Computed values

formula & space group & system & measured & functional & remark & result \\
\hline
In2SnCl2Br2 & No. 12 & - & - & DFT (LDA) & doubtful: it includes the strain energy of another functional's geometry & heat of formation -0.90 eV/atom \\
Ni2CuSn & No. 139 & +2% biaxial strain in the (001) plane & - & DFT-PBEsol & - & computed Eg 0.00 eV \\
Pt5SnSb & No. 123 & - & - & DFT-r2SCAN & - & heat of formation -0.34 eV/atom \\
Ag2TeI4 & No. 87 & -0.8% biaxial strain in the (100) plane & - & MACE-MPA-0 (machine-learned potential) & without LO-TO splitting & maximum zone-center phonon frequency (no LO-TO splitting) 131 cm^-1 \\
HgMn3S2Te2 & No. 160 & - & - & optB88-vdW & not the ground state & DOS within ~0.2 eV of EF 0.438 states/eV per atom; spin polarisation in the vicinity of the Fermi level -70.49 %; largest local magnetic moment (spin contribution) 4.360 μ_B \\
Na3ZnF6 & No. 146 & on the lattice of Na3HgF6 & - & DFT-PBEsol & - & computed Eg 0.00 eV \\
Sr2TlInCl2Br4 & Pm & - & - & vdW-DF3-opt1 & - & hole effective mass mh* harmonically averaged over directions 2.020 m_0; SrInClBr2–SrTlClBr2 mixing energy (P21/m endmembers as reference) -0.237 meV per atom \\
BaY & No. 65 & - & - & DFT-r2SCAN & - & volumetric mass density 4.343 g/cm³; ⟨dNN⟩ 3.773 Å; unit cell dimension a 4.309 Å; cell parameter along the b axis 6.196 Å; cell parameter along the c axis 6.481 Å; mean bond length between the Y site and its 8 nearest neighbours 3.832 Å \\
chalcopyrite CuBS2 & - & +2.25% biaxial strain in the (100) plane & unstrained CuBS2 (I-42d): band gap 3.61 eV (powder, UV-Vis diffuse reflectance) & r2SCAN-L & - & computed minimum vertical band gap 2.055 eV \\
TaNi6In & No. 187 & - & - & DFT (LDA) & doubtful: it includes the strain energy of another functional's geometry & heat of formation -0.24 eV/atom \\
RuRhPtAl3 & No. 38 & - & - & TM & - & DOS within ~0.2 eV of EF 0.218 states/eV per atom \\
zirconium(IV) silicate & No. 186 & - & ZrSiO4 (I41/amd): volume 10.99 Å³/atom (diffraction) & DFT-HSE06 & - & volume per atom 23.2 Å³/atom \\
Cu2Ag2Al & No. 139 & - & - & PET-MAD-S 1.6 (machine-learned potential) & - & polycrystalline shear modulus in the Voigt-Reuss-Hill approximation 40.73 GPa; Hill Young's modulus EH 108.5 GPa; c11 150.2 GPa; c12 81.15 GPa; c13 98.83 GPa; c33 113.2 GPa \\
Hf2Se3Te & No. 8 & at 8 GPa & - & r2SCAN+D3(BJ) & - & volume per atom 22.8 Å³/atom \\
BaSrCaMoO6 & No. 216 & - & - & EV93 & - & orientationally averaged electronic relative permittivity εr,∞ 4.526; isotropically averaged refractive index n(λ → ∞) 2.127; optical anisotropy Δn (ne − no) 0.000 \\
CrMoSi4C6 & No. 156 & - & - & DFT-HSE06 & - & volume per atom 10.9 Å³/atom \\
V4Co4SiGe3 & No. 215 & - & - & DFT-HSE06 & - & unit cell dimension a 5.416 Å; volumetric mass density 7.163 g/cm³; ⟨dNN⟩ 2.336 Å; min. Ge–1NN distance 2.355 Å; maximum distance from Ge to its first-shell neighbors 2.355 Å \\
B6SbP5 & P31m & - & - & DFT-r2SCAN & doubtful & orientationally averaged electronic relative permittivity εr,∞ 9.295; isotropically averaged refractive index n(λ → ∞) 3.049 \\
B3P2Sb & No. 156 & -0.5% biaxial strain in the (0001) plane & - & PET-OMat-S (machine-learned potential) & - & volume per atom 13.8 Å³/atom \\
CsScTe2 & C2/c & - & - & DFT-HSE06 & - & computed Eg 2.26 eV \\
NaLiSe & No. 166 & - & - & DFT-HSE06 & - & computed minimum vertical band gap 3.529 eV \\
Ta3Co & No. 123 & - & - & PBEsol+DMFT & - & largest paramagnetic-state d-shell local moment at long times 0.349 μ_B; largest instantaneous d-shell magnetic moment 1.513 μ_B; mass enhancement factor 1.256 \\
Sr3Ca2ZnN3Cl3 & No. 8 & - & - & vdW-DF-cx & - & SrCaNCl–SrZnNCl mixing energy (R3m endmembers as reference) -39.02 meV per atom \\
WAlC2 & No. 156 & - & - & PET-OMat-S (machine-learned potential) & - & lowest zone-center optical phonon frequency (negative if imaginary) 171.8 cm^-1 \\